Computed values

r2SCAN+rVV10 run on Ac2CaGe2 [P4/mbm, No. 127] finished: average volume per atom = 30 Å^3/atom
vdW-DF3-opt2 run on WTa3Te2S6 [Imm2, No. 44] finished: average volume per atom = 21 Å^3/atom
HSE06+D3 run on K2Sb4S7 [C2/c] finished: average volume per atom = 25 Å^3/atom [measured: volume 27.20 Å³/atom (diffraction)]
r2SCAN run on Sn2RhMg [P42/mnm, No. 136] finished: average volume per atom = 22 Å^3/atom